Simulation summary

compound & space group & method & calculated VBM–CBM gap [eV] & measured \\
\hline
Sr2Ag4In3Al & P-4m2, #115 & r²SCAN & 0.0 & - \\
cobalt sulfoantimonide (CoSbS) & P213, #198 & HSE06 & 1.4 & CoSbS (Pbca): band gap 0.62 eV (single crystal, 10 K, absorption edge in optical conductivity) \\